Simulation summary

fergusonite lutetium orthotantalate in C2/c, No. 15 was studied in r²SCAN, where its mean atomic volume equals 11.8 Å³/atom. When LuTaO4 (P2/c) is measured, the volume is 11.92 Å³/atom (diffraction). Within r²SCAN, orthorhombic La₂Al₃Sn in Pmm2, No. 25 is found to have an intermediate principal plasma energy normalized to the largest of 0.96, a solar absorptance of a flat surface of 48 %, a visible light transmittance of a film 200 nm thick of 0.00 %, a plasmonic quality factor −ε_1/ε_2 at 555 nm of 0.00, a R(555 nm) of 45 % and a variation of reflectance R with polarisation at 555 nm of 4 points. Within r²SCAN, ZnAlON in Pmc21 is found to have a ΔE_f of -1.64 eV per atom. Ti2MoIn in Fm-3m was studied in r²SCAN, where its K_0 equals 151 GPa.